Q: What does DFT (r2SCAN) give for Al$_2$ZnGeO$_6$ [#187]?
A: The density of states within about 0.2 eV of the Fermi level is 0.068 states/eV per atom.

Q: What does hybrid DFT (HSE06) give for InAuPdZr [#216] (+2% biaxial strain in the (111) plane, other dimensions held)?
A: The density of states within about 0.2 eV of the Fermi level is 0.335 states/eV per atom and the mean Fermi velocity is 7.618 10⁵ m/s.

Task: estimate the DFT (r2SCAN) result for Al$_4$CuCoTi$_2$ [#166] (-0.5% biaxial strain in the (11-20) plane).
Answer: volume 14 Å³ per atom

Task: estimate the DFT (PBEsol) result for SiO2 [P212121] (+1% biaxial strain in the (010) plane).
Answer: hole mass (harmonic mean over directions) 1.726 m_e, energy relative to the unstrained cell -0.022 meV/atom and mean in-plane stress, positive in tension 0.393 GPa

Q: What does HSEsol give for Co$_6$RhRu$_3$ [#156] (+3% uniaxial strain along [1-100])?
A: The calculated band gap is 0.0 eV.

Task: estimate the DFT (r2SCAN) result for Ru$_7$Co [#225].
Answer: density of states within about 0.2 eV of the Fermi level 0.981 states/eV per atom

Q: What does DFT (r2SCAN) give for HfMo2Mn [F-43m]?
A: The volume is 16 Å³ per atom.

Q: What does rVV10 give for C4H21NO6 [P21/m] (at 1 GPa) (remark: doubtful: two programs disagree under rVV10)?
A: The volume is 7 Å³ per atom.
In experiments on C4H21NO6 (P21/m) at ambient pressure, the volume is 8.27 Å³/atom (100 K, diffraction).

Q: What does DFT (r2SCAN) give for Ga$_2$InBSb$_4$ [#115]?
A: The volume is 27 Å³ per atom.

Task: estimate the hybrid DFT (HSE06) result for RhC$_6$N$_6$H$_3$ [#162] (-1.2% biaxial strain in the (0001) plane).
Answer: calculated band gap 7.1 eV

Task: estimate the BEEF-vdW result for VMo2SiN2 [P4mm].
Answer: formation energy -0.2 eV per atom

Q: What does PET-OMat-S (machine-learned potential) give for HfTiIr4Zn2 [I-4m2]?
A: The shear modulus (Hill average) is 66.53 GPa, the Young's modulus (Hill average) is 180.4 GPa, the highest zone-centre vibration of the computed cell is 294.2 cm⁻¹, the energy relative to the P4/mmm order with 100% unlike pairs is 52.44 meV/atom, the Poisson's ratio (Hill average) is 0.356 and the longitudinal speed of sound in a polycrystal is 4.388 km/s.